Simulation summary

With rev-vdW-DF2, we obtain for SnTi4S10 in No. 12 (+3.6% equibiaxial strain in (001), other strain components zero) (remark: doubtful: the gap is so narrow that the bands may be inverted) an electron effective mass m* of 0.74 m₀.
Calculations on C10H4Cl5NO2S in P-1 (-3% uniaxial strain along [001]) with r2SCAN+D3(BJ) (remark: doubtful) yield a hole eff. mass (directional harmonic avg.) of 3.525 m₀.
Calculations on VBBiO in P4/nmm with GGA-PBEsol yield a calculated band gap of 0.00 eV.
Calculations on CaTcF6 in R-3 (-1% biaxial strain in the (0001) plane) with DFT-LDA (remark: doubtful: the average over energy may be far from the value at the Fermi level itself, and can even change the other way) yield a density of electronic states g(E) within roughly 0.2 eV on either side of the Fermi level of 1.859 states/eV per atom.
Calculations on SnAgFrCl2F4 in No. 5 with HSE yield a calculated band gap of 4.38 eV.
Calculations on Co2Au9Mn in No. 123 with OFR2 yield a magnetic moment per atom of 0.67 μB/atom.
Calculations on BaBi2Ta2O9 in I4/mmm with SCAN yield an E_f of -2.55 eV atom⁻¹.
Calculations on NiNa2S2 in No. 72 with GGA-PBEsol (remark: not the ground state) yield a lowest optical phonon frequency at Γ (imaginary shown as negative) of 102.7 1/cm.
With r2SCAN+D3(BJ)-ATM, we obtain for ZrHfB4 in No. 191 a mean atomic volume of 10.0 Å³/atom.
Calculations on RuCu3Al6 in P3m1 with GGA-PBEsol yield a K0 of 124 GPa.
With r²SCAN, we obtain for FeCeSi2 in No. 63 a density of electronic states g(E) within roughly 0.2 eV on either side of the Fermi level of 1.143 states/eV per atom.
With DFT-LDA, we obtain for C10Br8N2 in P21/c (at 1 GPa) a mean atomic volume of 17.9 Å³/atom.
Calculations on Co2Ni13 in No. 12 with PET-OMat-S (machine-learned potential) yield a mean atomic volume of 10.8 Å³/atom.
Calculations on brownmillerite In2Sr2O5 in No. 46 ((100) plane strained biaxially by +0.8%) with HSE yield a calculated band gap of 2.31 eV.
Calculations on AlFe3Ti2 in No. 123 (+3% uniaxial strain parallel to [001]) with MS2 yield a density of electronic states g(E) within roughly 0.2 eV on either side of the Fermi level of 0.522 states/eV per atom.
With r²SCAN, we obtain for high-temperature hexagonal barium aluminum oxide (+2.4% uniaxial strain parallel to [0001]) an electron effective mass m* of 0.45 m₀.
With HSE, we obtain for SnSi3O8 in C2 a calculated band gap of 5.66 eV.
Calculations on Rh8Mo in No. 139 ((001) plane strained biaxially by -1%) with r²SCAN yield a calculated band gap of 0.00 eV.
Calculations on AlCu2Hf2SiAs2 in No. 115 with PET-OMat-S (machine-learned potential) yield an elastic stiffness coefficient c44 of 61.45 GPa, a ν_VRH of 0.306, a polycrystalline P-wave velocity of 4.667 km/s, a polycrystalline transverse sound velocity of 2.469 km/s and a Debye characteristic temperature from elastic data of 324.0 K.
With HSE, we obtain for TiMo3S2Te6 in P3m1 (at 4.5 GPa) a calculated band gap of 0.00 eV.
With PET-OMat-S+D3(BJ) (machine-learned potential), we obtain for HgNa4P2 in No. 166 (-1.5% uniaxial strain parallel to [0001]) a mean atomic volume of 24.9 Å³/atom. Experiment gives unstrained HgNa4P2 (R-3m) a volume of 26.32 Å³/atom (diffraction).
With PET-OMat-S (machine-learned potential), we obtain for Cd3BeS2Te2 in Pm (+1.5% biaxial strain in the (001) plane) a mean atomic volume of 28.1 Å³/atom.
Calculations on H8N2ClF in No. 216 (5 GPa) with HSE yield an electron effective mass m* of 0.44 m₀.
With r²SCAN, we obtain for VMnCo4Ga2 in R3m (R3m order with 75% unlike pairs) (remark: doubtful) a magnetic moment per atom of 0.79 μB/atom.